GST124 (GeSb₂Te₄) in R3̄m; TPSS (remark: doubtful: it includes the strain energy of another functional's geometry); formation energy 0.01 eV/atom [measured: formation enthalpy -79.14 kJ/mol (layered tetradymite-like, 298 K, silver-saturated, extrapolated from 455-505 K, EMF of galvanic cells)]
In₄BP₃Sb₂ in R3m; DFT (PBEsol); formation energy 0.22 eV/atom
MoAg in R3̄m; DFT (PBEsol); formation energy 0.49 eV/atom
Li₂NbOsS₆ in R3; SCAN (remark: doubtful: it includes the strain energy of another functional's geometry); formation energy -0.72 eV/atom
CsYAg₈ in C2/m; r2SCAN+SOC (remark: doubtful: it includes the strain energy of another functional's geometry); formation energy 0.07 eV/atom
MgSn₃O₄ in P4mm; r2SCAN meta-GGA (remark: doubtful: it includes the strain energy of another functional's geometry); formation energy -1.61 eV/atom
Co₃Ni₂Cu in P3̄m1; SevenNet-l3i5 (machine-learned potential); formation energy -0.02 eV/atom
ScRh3B in Pm-3m; r2SCAN meta-GGA; formation energy -0.81 eV/atom
Hg₂GeSe₄ in Aem2; DFT-LDA; formation energy -0.17 eV/atom
cubic perovskite SRO; r2SCAN meta-GGA (remark: doubtful); formation energy -2.03 eV/atom
B2 CoTi in Pm-3m; revTPSS; formation energy -0.41 eV/atom [measured: formation enthalpy -82.6 kJ/mol (298 K, direct synthesis calorimetry)]
C49 HfSi2 in Cmcm; DFT (PBE) (remark: doubtful: it includes the strain energy of another functional's geometry); formation energy -0.56 eV/atom
Sb₇Br₃ in C2/m; PET-OMat-S (machine-learned potential) (remark: doubtful: it includes the strain energy of another functional's geometry); formation energy 0.00 eV/atom
alpha-PbO2-type germanium dioxide; r2SCAN meta-GGA (remark: doubtful: it includes the strain energy of another functional's geometry); formation energy -1.78 eV/atom [measured: GeO2 (β, trigonal, P3121): formation enthalpy -555 kJ/mol]
Be₃CaO₄ in Amm2; DFT (PBEsol) (remark: doubtful: it includes the strain energy of another functional's geometry); formation energy -2.54 eV/atom
Ag3Ni3Sn2 in P4mm; AM05 (remark: doubtful: it includes the strain energy of another functional's geometry); formation energy -0.06 eV/atom
GeTiCSn in R3m; DFT-LDA; formation energy 0.29 eV/atom
InPbI₃ in Cmcm; WC (remark: doubtful: it includes the strain energy of another functional's geometry); formation energy -0.70 eV/atom
WMoS2Te2 in P-6m2; DFT (PBEsol) (remark: doubtful: it includes the strain energy of another functional's geometry); formation energy -0.49 eV/atom
MgGeN2 in P3m1; DFT-LDA; formation energy -0.81 eV/atom
Cs₂TaBiS₆ in Fm3̄m; RPBE; formation energy -0.55 eV/atom
CaCH₂S₃Cl in C2/m; DFT (PBEsol); formation energy -0.67 eV/atom
SrCu₂Al₂O₆ in I4/mcm; PBEsol+D3(BJ) (remark: doubtful: it includes the strain energy of another functional's geometry); formation energy -1.75 eV/atom
ordered VGe₀.₅Si₁.₅ in C2; PET-OMat-S (machine-learned potential); formation energy -0.38 eV/atom
HfSnSi₂O₈ in I4̄m2; DFT (PBEsol); formation energy -2.75 eV/atom
CsCl-type ruthenium aluminide; DFT-LDA; formation energy -0.62 eV/atom [measured: formation enthalpy -120 kJ/mol]
Li₄PtPdF₁₂ in R3̄m; DFT (PBEsol) (remark: doubtful: it includes the strain energy of another functional's geometry); formation energy -1.91 eV/atom
LaInPb in I41md; r2SCAN meta-GGA; formation energy -0.51 eV/atom
MoZr₄N₅ in Immm; SCAN (remark: doubtful: it includes the strain energy of another functional's geometry); formation energy -1.64 eV/atom
SnCdS₂ in P4mm; rev-vdW-DF2; formation energy -0.37 eV/atom
NaMnF3 in Pm-3m; DFT-LDA (remark: not the ground state; doubtful: it includes the strain energy of another functional's geometry); formation energy -2.53 eV/atom
TiWO₅ in I4mm; r2SCAN+D3(BJ); formation energy -2.54 eV/atom